First-principles data

Formula; Space group; Functional; V(300 K) from r2SCAN with phonon contributions [Å^3/atom]; lab value
Mg₆ZnBe₅Si₆O₂₄; P1, No. 1; r2SCAN, at 300 K with vibrations; 10.83; -
Mn₂TiO₆; P4₂/mnm, No. 136; r2SCAN, at 300 K with vibrations; 9.68; -
YIn2; I41/amd; r2SCAN, at 300 K with vibrations; 25.82; -
TbReCo; Cmcm, No. 63; r2SCAN, at 300 K with vibrations; 17.33; -
zircon-type YAsO4; I41/amd; r2SCAN, at 300 K with vibrations; 13.20; volume = 12.40 Å³/atom (diffraction)
Ta₃Al₃C; Fd-3m, No. 227; r2SCAN, at 300 K with vibrations; 14.56; -
NaN3; Pnnm; r2SCAN, at 300 K with vibrations; 14.42; -
ZrGeO4; I41/amd; r2SCAN, at 300 K with vibrations; 11.85; ZrGeO4 (I41/a): volume = 10.41 Å³/atom (diffraction)
SeO₂ (selenium(IV) oxide); P4₂/mbc, No. 135; r2SCAN+rVV10, at 300 K with vibrations; 14.89; volume = 14.75 Å³/atom (286 K, diffraction)
Ni₃P₂; C2/m, No. 12; r2SCAN, at 300 K with vibrations; 11.87; -
CoSc(BO₃)₂; R-3, No. 148; r2SCAN, at 300 K with vibrations; 8.98; -
MgGe₂Br₆; Pa-3, No. 205; r2SCAN, at 300 K with vibrations; 34.73; -
ZrSn₃O₈; Immm, No. 71; r2SCAN, at 300 K with vibrations; 12.40; -
Sm3Au3Bi4; I-43d; r2SCAN, at 300 K with vibrations; 26.85; -
Cd₄Mn₅SbTe₈; I-4m2, No. 119; r2SCAN+rVV10, at 300 K with vibrations; 32.54; -
Pd₃Cu₃Sn₂; P-6m2, No. 187; r2SCAN, at 300 K with vibrations; 15.42; -
La₆Mg₂₃Si; Fm-3m, No. 225; r2SCAN, at 300 K with vibrations; 26.71; -
Sc₃Se₂S₂; C2/m, No. 12; r2SCAN, at 300 K with vibrations; 21.56; -
Ag₂Sc₃AsTe₄; R-3m, No. 166; r2SCAN+rVV10, at 300 K with vibrations; 25.13; -
NiP; Fm-3m; r2SCAN, at 300 K with vibrations; 16.02; NiP (Pbca): volume = 12.72 Å³/atom (diffraction)
LaNiAsO₆; P6₃22, No. 182; r2SCAN, at 300 K with vibrations; 12.06; -
YPd₃Se₄; Pm-3n, No. 223; r2SCAN, at 300 K with vibrations; 21.54; -
TaFeCo₄; P3m1, No. 156; r2SCAN, at 300 K with vibrations; 12.36; -
Re4Al3; I4/mmm; r2SCAN, at 300 K with vibrations; 14.22; -